DFT results

We ran PET-OMat-S (machine-learned potential) on InBSb2 (space group P-4m2) and found that its cell volume per atom is 26.5 Å^3/atom. We ran PET-OMAD-S (machine-learned potential) on NbTiCl₆ (space group Fm-3m) (at 2 GPa) and found that its cell volume per atom is 26.2 Å^3/atom. We ran DFT (PBEsol) on NbLi₄O₄ (space group I4/m) (at 12 GPa) and found that its cell volume per atom is 9.4 Å^3/atom. When ordered TiSi₀.₇₅Ge₀.₂₅ (space group P2/m) is calculated with MACE-MPA-0 (machine-learned potential) (remark: doubtful), the cell volume per atom is 14.9 Å^3/atom. We ran SCAN on AlNaTe₂ (space group I4/mcm) and found that its cell volume per atom is 29.1 Å^3/atom. We ran DFT (PBE) on TaKO₂S (space group P4/mmm) (at 20 GPa) and found that its cell volume per atom is 14.4 Å^3/atom. When MoIr₆Si₆ (space group P6/mmm) is calculated with MACE-MPA-0 (machine-learned potential), the cell volume per atom is 14.3 Å^3/atom. When ordered Mg₀.₅Zn₀.₅Cl₂ (space group P-4m2) (+1% uniaxial strain along [110]) is calculated with DFT-LDA, the cell volume per atom is 22.0 Å^3/atom. We ran BLYP on rock-salt InN (space group Fm-3m) and found that its cell volume per atom is 14.0 Å^3/atom. In experiments on InN (P63mc), the volume is 15.39 Å³/atom (diffraction). When CuGaBr4 (space group C2/m) is calculated with PBE+D3(BJ), the cell volume per atom is 24.8 Å^3/atom. When Ti₂ZrBa₃O₉ (space group Cmm2) (-0.8% biaxial strain in the (100) plane) is calculated with r2SCAN meta-GGA, the cell volume per atom is 13.5 Å^3/atom. When ZrSi2O6 (space group C222) is calculated with PET-MAD-S 1.6 (machine-learned potential), the cell volume per atom is 17.0 Å^3/atom. When Ba2Mn6O13 (space group C2/m) is calculated with PBE+U, the cell volume per atom is 12.7 Å^3/atom. We ran PBE+D3(BJ) on SnCdO₂ (space group P4mm) (at 1.5 GPa) and found that its cell volume per atom is 16.3 Å^3/atom. We ran DFT (PBE) on fcc Ni (-0.75% biaxial strain in the (001) plane) and found that its cell volume per atom is 10.8 Å^3/atom. In experiments on unstrained Ni (Fm-3m), the volume is 10.94 Å³/atom (diffraction). When In₂AsBi (space group P-4m2) is calculated with PET-MAD-S 1.6 (machine-learned potential), the cell volume per atom is 26.5 Å^3/atom. We ran DFT (PBEsol) on GeWO₅ (space group I4mm) and found that its cell volume per atom is 16.2 Å^3/atom. We ran PET-MAD-S 1.6 (machine-learned potential) on AlGa₂As₂Sb (space group Imm2) (+0.75% uniaxial strain along [100]) and found that its cell volume per atom is 25.0 Å^3/atom. When NiTaH (space group Amm2) is calculated with DFT (PBE), the cell volume per atom is 10.3 Å^3/atom. We ran DFT (PBEsol) on SnNiAg₂ (space group Pm) (+2.25% biaxial strain in the (001) plane) and found that its cell volume per atom is 16.6 Å^3/atom. When fcc Er is calculated with PET-OMat-S (machine-learned potential), the cell volume per atom is 30.4 Å^3/atom. Experimentally, Er (P63/mmc) has a volume of 30.50 Å³/atom (43 K, diffraction). We ran DFT (PBE) on NbMn2Al (space group Fm-3m) (no spin) and found that its cell volume per atom is 13.3 Å^3/atom. When FePtNi6 (space group Cmcm) is calculated with DFT (PBE), the cell volume per atom is 11.7 Å^3/atom. We ran PET-OMAD-S+D3(BJ) (machine-learned potential) on ZrI₄ (space group C2/c) and found that its cell volume per atom is 34.9 Å^3/atom. We ran DFT (PBEsol) on PdPtNi6Si8 (space group Pm) and found that its cell volume per atom is 12.6 Å^3/atom. We ran PBEsol+U on AgReO4 (space group I41/a) and found that its cell volume per atom is 13.2 Å^3/atom. As measured, AgReO4 (I41/a) has a volume of 14.18 Å³/atom (297 K, diffraction). We ran MS2 on LaCa₂ (space group Fd-3m) and found that its cell volume per atom is 43.5 Å^3/atom. We ran DFT (PBE) on Sn₃S₂Se (space group C2/c) and found that its cell volume per atom is 25.8 Å^3/atom. We ran MACE-MPA-0 (machine-learned potential) on Hg₂O (space group Pn-3m) (at 2 GPa) and found that its cell volume per atom is 23.2 Å^3/atom. When TaFe2 (space group P63/mmc) is calculated with PET-OMat-S (machine-learned potential), the cell volume per atom is 12.9 Å^3/atom. When RbAlO2 (space group Fd-3m) (+1.6% biaxial strain in the (111) plane) is calculated with DFT (PBEsol), the cell volume per atom is 16.9 Å^3/atom. In experiments on unstrained RbAlO2 (Fd-3m), the volume is 15.47 Å³/atom (diffraction). We ran PET-MAD-S 1.6 (machine-learned potential) on AlInCdO₄ (space group R3m) (at 5 GPa) and found that its cell volume per atom is 11.9 Å^3/atom.